InGaSSe in No. 160, ultrathin sheet, 2 layers thick | r2SCAN+D3(BJ) | calculated band-gap energy: 1.6 eV
SnGeSe2 in Pmc21 | LDA (remark: doubtful: it includes the strain energy of another functional's geometry) | enthalpy of formation: -0.3 eV per atom
GaBP2 (11-20) surface in No. 160, slab thickness = 5.2 Å | HSE06@PBE | E_vac − E_VBM: 4.6 eV
HfZrN2 in P-6m2 | PBEsol | enthalpy of formation: -1.9 eV per atom
PtCu in No. 187 | PW91 (remark: doubtful: it includes the strain energy of another functional's geometry) | enthalpy of formation: -0.1 eV per atom
Cd2ZnSeTe2 in No. 156, point defect V_Te^{×} (next to 1 Cd and 3 Zn), 24-atom supercell, elemental reference states | PET-OMAD-S (machine-learned potential) | ΔEf: 2.8 eV
Al3GaN4 in No. 221, point defect O_i^{×}, 32-atom supercell, elemental reference states | revPBE (remark: doubtful: it includes the strain energy of another functional's geometry) | ΔEf: 2.8 eV
HfTiN in Pmn21, neutral Ti vacancy, 24-atom cell | PBE | density of states within about 0.4 eV of the Fermi energy: 0.587 states/eV per atom
kotulskite (PdTe) in P63/mmc, Ag substituting for Pd, 1 in 16 | r2SCAN | substitutional energy: 0.7 eV
PtSeTe in No. 156, point defect V_Te^{×}, 27-atom supercell, elemental reference states | vdW-DF-C09 (remark: doubtful: it includes the strain energy of another functional's geometry) | ΔEf: 2.5 eV
Hf3ZrO8 in I-42m | PBE (remark: doubtful: it includes the strain energy of another functional's geometry) | mixing energy relative to HfO2 and ZrO2 in the P42/nmc structure: 0.959 meV per atom
TiMoS2Te2 in No. 156, point defect Ga_Ti, sublattice concentration 1/4 | PBE+D3(BJ) | density of states within about 0.4 eV of the Fermi energy: 0.324 states/eV per atom
HfWCN in No. 156, point defect V_C^{×}, supercell of 36 atoms | LAK | density of states within about 0.4 eV of the Fermi energy: 0.376 states/eV per atom
ilmenite-type lithium metaarsenate in No. 148 | PBE | mean high-frequency relative permittivity: 3.610 | static refractive index n(0) averaged over directions: 1.900 | birefringence Δn (ne − no): -0.245
Ga2Al2SbAs3 (11-20) surface in No. 160, slab thickness = 6.2 Å | PBE | surface energy per unit area: 0.6 J/m²
MnFeTe2 in No. 164 | SevenNet-l3i5 (machine-learned potential) | average volume per atom: 21 A^3/atom
NiFe in No. 166 | PBEsol | net spin moment: 1.6 μB per atom; vs experiment: Fe0.5Ni0.5 (alloy, Fm-3m): saturation moment per atom = 1.56 μB (single crystal, 300 K, disordered, volume magnetization)
Ga4AlAs5 in No. 8 | PET-OMat-S (machine-learned potential) | Voigt–Reuss–Hill shear modulus: 38.84 GPa | polycrystalline Young's modulus (Hill): 96.05 GPa | Voigt-Reuss-Hill Poisson ratio ν_VRH: 0.237 | empirical-model Hv: 5.864 GPa | speed of sound (longitudinal, polycrystalline): 4.865 km s⁻¹ | shear sound speed (polycrystalline): 2.858 km s⁻¹
novgorodovaite (CaCH2O3Cl), point defect Mg_Ca, sublattice concentration 1/4 | PBEsol | substitutional energy: 2.0 eV
CaBe2Ge2 in No. 129 | r2SCAN+D3(BJ) | density of states within about 0.2 eV of the Fermi energy: 0.124 states/eV per atom
RhCo2Ni in No. 25 | PBE | net spin moment: 1.2 μB per atom
Ti3Hf2C2N3 in No. 160, point defect V_C^{×} (next to 3 Hf and 3 Ti), supercell of 40 atoms | PBE | density of states within about 0.4 eV of the Fermi energy: 0.346 states/eV per atom
In2Ga3N5 in No. 160, point defect Sn_In (site 1 of 2), dopant: Sn, 12.5% | PBEsol | calculated maximum bandgap in the neighbourhood of the Fermi energy: 0.279 eV | calculated energy gap between occupied and unoccupied states: 0.000 eV; vs experiment: In2Ga3N5 (alloy, P63mc): band gap = 2.05 eV (film, optical transmission)
C54 titanium digermanide (001) surface, slab thickness = 8.7 Å | PBEsol | density of states within about 0.2 eV of the Fermi energy: 0.929 states/eV per atom